DFT results

Task: estimate the DFT-PBEsol result for Hf₃N₂ (space group R3m).
Answer: ΔHf -1.48 eV per atom

Q: What does DFT-PBEsol give for Pd₃Au (space group R3̄m)?
A: The V/N is 15.1 A^3/atom.

Task: estimate the DFT-r2SCAN result for NiGaO₃ (space group P6₃/mmc).
Answer: DOS within ~0.2 eV of EF 0.248 states/eV per atom, spin polarisation near the Fermi level 100 % and highest spin moment of any atom 1.033 μB

Task: estimate the rigid-ion Morse (force field) result for BaMgO2 (space group P4/nmm) (at 12 GPa).
Answer: V/N 13.7 A^3/atom

Q: What does vdW-DF3-opt2 give for AlPbTe₃ (space group P3̄1m)?
A: The lowest Γ-point phonon frequency excluding acoustic modes (imaginary reported as negative) is -35.65 cm⁻¹.

Q: What does DFT-r2SCAN give for NiAs-type ScTe (space group P6₃/mmc)?
A: The V/N is 25.7 A^3/atom.

Q: What does DFT-HSE06 give for Zn3SeC3 (space group P-6m2) (remark: without LO-TO splitting)?
A: The maximum zone-center phonon frequency (no LO-TO splitting) is 1535 cm⁻¹.

Task: estimate the DFT-HSE06 result for AuCd-type NbPt (+1.6% uniaxial strain along [001]).
Answer: V/N 16.1 A^3/atom

Task: estimate the DFT-PBEsol result for Mg₃Zn₂S₃Se₂ (space group R3m) (-0.75% uniaxial strain along [1-100]).
Answer: V/N 22.5 A^3/atom

Task: estimate the HISS result for CuNiSi4 (space group R-3m).
Answer: lowest Γ-point phonon frequency excluding acoustic modes (imaginary reported as negative) 85.34 cm⁻¹

Task: estimate the PET-OMat-S (machine-learned potential) result for ZrAg₅ (space group Cmmm).
Answer: bulk elastic modulus 95 GPa

Q: What does DFT-PBEsol give for Sr4Zn3HgAs4 (space group P1) (remark: doubtful: the gap is so narrow that the bands may be inverted)?
A: The electron effective mass is 0.39 mₑ.

Q: What does SevenNet-0 (machine-learned potential) give for ZrNbN₂ (space group Pmma)?
A: The G_Hill is 109.7 GPa, the Hill-averaged Young's modulus is 293.0 GPa, the VRH Poisson's ratio is 0.335, the longitudinal acoustic velocity (polycrystalline average) is 7.642 km s⁻¹, the aggregate shear-wave velocity VS is 3.807 km s⁻¹ and the θD from the mean sound velocity is 561.3 K.

Task: estimate the DFT-HSE06 result for Ga₂SbSe (space group R3̄m).
Answer: ΔHf -0.15 eV per atom

Q: What does HISS give for In2B2P3As (space group R3m)?
A: The electron effective mass is 0.27 mₑ.

Task: estimate the r2SCAN+SOC result for YPdAu4 (space group R3m).
Answer: V/N 18.8 A^3/atom

Task: estimate the DFT-r2SCAN result for HfZr₂O₆ (space group Cm) (remark: without LO-TO splitting).
Answer: maximum zone-center phonon frequency (no LO-TO splitting) 773 cm⁻¹

Task: estimate the HISS result for Pd₂AuZn₃ (space group P4/mmm).
Answer: calculated VBM–CBM gap 0.00 eV

Q: What does DFT-HSE06 give for NaSrScF₆ (space group P312) (remark: doubtful: two programs disagree under PBEsol; without LO-TO splitting)?
A: The maximum zone-center phonon frequency (no LO-TO splitting) is 503 cm⁻¹.

Task: estimate the HSE06+D3(BJ) result for NbZnI₄ (space group C2/m).
Answer: V/N 29.3 A^3/atom

Task: estimate the DFT-PBEsol result for TaIrRuAl (space group R3m).
Answer: V/N 14.7 A^3/atom

Task: estimate the rev-vdW-DF2 result for Li₂HfCl₆ (space group R3̄) (remark: without LO-TO splitting).
Answer: maximum zone-center phonon frequency (no LO-TO splitting) 328 cm⁻¹

Task: estimate the PBE0 result for Ga₅P₃As₂ (space group I4̄m2) (on the lattice of In5P3As2).
Answer: calculated VBM–CBM gap 0.49 eV
Experiment gives unstrained GaAs0.4P0.6 (alloy, F-43m) a band gap of 2.1 eV (300 K).

Task: estimate the rVV10 result for Zr₃S₂Se₄ (space group P3̄m1) (on the lattice of Pt3S2Se4).
Answer: lowest Γ-point phonon frequency excluding acoustic modes (imaginary reported as negative) 54.56 cm⁻¹

Q: What does M08-SO give for beta-PtO2 (space group Pnnm)?
A: The calculated VBM–CBM gap is 5.04 eV.
Measurements on PtO2 (P-3m1) find a band gap of 1.8 eV (nanostructure, quoted from Jin et al.).

Q: What does DD-PBE0 give for CdScAsSe (space group R3m)?
A: The calculated VBM–CBM gap is 2.42 eV.

Q: What does DFT (LDA) give for Ta₂Mo (space group Cmcm)?
A: The calculated VBM–CBM gap is 0.00 eV.

Task: estimate the DFT-PBEsol result for ScMnCuPt (space group F-43m).
Answer: ΔHf -0.40 eV per atom

Task: estimate the rVV10 result for NOCl (space group P21/c) (at 6 GPa).
Answer: lowest Γ-point phonon frequency excluding acoustic modes (imaginary reported as negative) 65.58 cm⁻¹

Q: What does DFT-r2SCAN give for CaZn₅As₄ (space group P3̄m1)?
A: The theoretical density is 5.653 g/cm³, the mean distance to the closest neighbouring atom is 2.586 Å, the cell length a is 4.073 Å, the lattice constant c is 13.63 Å and the average distance from the Zn site to its first coordination shell is 2.603 Å.

Q: What does DFT-PBEsol give for In₂GaP₃ (space group Cmc2₁)?
A: The hole effective mass (harmonic mean over directions) is 0.182 mₑ, the G_Hill is 36.60 GPa, the Hill-averaged Young's modulus is 93.76 GPa, the VRH Poisson's ratio is 0.281 and the estimated Vickers hardness (empirical correlation) is 5.526 GPa.

Q: What does DFT-r2SCAN give for InSn₂Sb (space group R3m)?
A: The theoretical density is 6.785 g/cm³, the mean distance to the closest neighbouring atom is 3.070 Å, the cell length a is 4.137 Å, the lattice constant c is 23.48 Å and the In-site bond length averaged over the 6 nearest neighbours is 3.109 Å.